crystal; symmetry; functional; cell volume per atom [Å³/atom]; lab value
monoclinic Ba2HgAsSb; P21/m; DFT-HSE06; 37.2; -
monoclinic TiNb10; C2/m; DFT-r2SCAN; 17.9; -
orthorhombic PtPd4Ag2Au2; Immm; DFT-r2SCAN; 16.0; -
monoclinic Zr2Ta3Si4; P21/c; DFT-PBEsol; 16.3; -
rhombohedral ordered NiSi0.875Ge0.125; R3; DFT-PBEsol; 11.4; -
monoclinic La2Ga2Te2SeS; Pm; PET-MAD-S 1.6+D3(BJ) (machine-learned potential); 26.8; -
tetragonal CsRb3Sr4Sb4; I4mm; PET-OMAD-S (machine-learned potential); 44.7; -
SmScO3; Pnma; DFT-PBEsol; 12.4; volume = 12.70 Å³/atom (diffraction)
tetragonal Fe5PtPd3Ni; P4mm; DFT-PBEsol; 12.8; -
Al8P5As3; Pm; DFT-r2SCAN; 21.4; -
Ag2CdSiSTe3; P1; PET-OMAD-S (machine-learned potential); 28.1; -
orthorhombic Mg5Pt6In; Immm; DFT-PBEsol; 15.7; -